Computed values

At the DFT (PBEsol) level, CrMo2Sc (No. 10) (+2% isotropic strain within the (100) plane) shows a longest distance from Cr to its first shell of neighbours of 2.756 Å and a strain normal to the (100) plane of -2.152 %.
Measurements on PbSe (Fm-3m) find a volume of 28.71 Å³/atom (diffraction). According to r2SCAN+rVV10, PbSe (Cmcm) has a volume of 28.4 Å³/atom.
According to DFT (r2SCAN), WC-type NbN (P-6m2) (-2.4% biaxial strain in the (10-10) plane) has a lowest optical phonon at the zone centre (negative if imaginary) of 550.6 cm⁻¹.
At the PBE+D3 level, Sn3SiC4 (No. 215) (-1.6% isotropic strain within the (001) plane) shows a computed smallest direct gap of 1.810 eV.
According to SevenNet-0 (machine-learned potential), KB2C6 (No. 38) (under uniaxial strain of +1.5% in the [010] direction) has a volume of 14.2 Å³/atom.
According to SevenNet-0 (machine-learned potential), Sc2MnS4 (Fd-3m) (+0.8% uniaxial strain along [001]) has an energy relative to the unstrained cell of 0.186 meV/atom and a uniaxial stress, positive in tension of 0.357 GPa.
At the PBE+D3(BJ) level, CdI2-type platinum(IV) selenide shows a density of states within about 0.2 eV of the Fermi level of 0.246 states/eV per atom and a mean Fermi velocity of 4.807 10⁵ m/s.
According to PW91, CuLi2Cl3 (No. 164) (at p = 9 GPa) has a volume of 14.5 Å³/atom.
According to PBE+SOC, diamond-cubic elemental tin (remark: doubtful) has a density of states within about 0.2 eV of the Fermi level of 0.077 states/eV per atom.
As measured, unstrained AlAs (zincblende, F-43m) has a smallest direct gap of 3.02 eV (300 K). According to GW (G0W0@PBE), zinc-blende AlAs (F-43m) (-4.5% biaxial strain in the (001) plane) has a computed smallest direct gap of 2.658 eV.
At the HSEsol level, a two-dimensional structure of Sn2TiZrS8 (in-plane εxx = εyy = +1.5%) shows a computed smallest direct gap of 1.835 eV.
According to DFT (PBEsol), VTiSi4 (No. 38) (-1.2% isotropic strain within the (010) plane) has an energy relative to the unstrained cell of 3.160 meV/atom and a mean in-plane stress, positive in tension of -3.186 GPa.
According to DFT (r2SCAN), HfTe2 (Pa-3) has a lattice constant a of 7.096 Å, a density of 8.062 g/cm³ and a mean distance to the nearest neighbour of 2.908 Å.
At the PBE+U level, Bi2Co2BaO8 (No. 148) shows a lattice constant a of 5.334 Å and a lattice constant c of 25.07 Å.
According to hybrid DFT (HSE06), GaInSc2Se6 (No. 146) has a computed band gap of 1.67 eV.
According to DFT (PBEsol), InCuLiS3 (No. 44) (at p = 6 GPa) has a density of states within about 0.2 eV of the Fermi level of 0.326 states/eV per atom.
At the DFT (PBE) level, CuNiCoMo (No. 119) shows a volume of 12.1 Å³/atom.
At the WC level, Zn3Pd (No. 187) (lattice fixed to that of PdAg3) (remark: doubtful) shows a density of states within about 0.2 eV of the Fermi level of 0.410 states/eV per atom and a mean Fermi velocity of 6.745 10⁵ m/s.
According to DFT (PBE), AlGaO3 (No. 160) has a volume of 9.9 Å³/atom.
At the Stillinger-Weber (force field) level, Hg3STe2 (No. 156) shows a shear modulus (Hill average) of 16.11 GPa, a Young's modulus (Hill average) of 43.53 GPa, an elastic constant C11 of 71.82 GPa, an elastic constant C12 of 38.48 GPa, an elastic constant C13 of 35.51 GPa and an elastic constant C33 of 76.10 GPa.
According to DFT (PBE), Sn2Ag3Li3 (No. 25) has a computed band gap of 0.00 eV.
At the r2SCAN+rVV10 level, demicheleite-(I) (bismuth thioiodide) shows a hole mass (harmonic mean over directions) of 0.969 m_e.
Experiment gives unstrained BaTiO3 (P4mm) an electron mass of 6.5 m_e. At the vdW-DF-cx level, rhombohedral barium metatitanate (-2.4% isotropic strain within the (0001) plane) shows an electron effective mass of 0.67 m_e.
At the DFT (PBE) level, ZrTiO4 (I-4m2) (-3% biaxial strain in the (001) plane) shows a volume of 12.9 Å³/atom.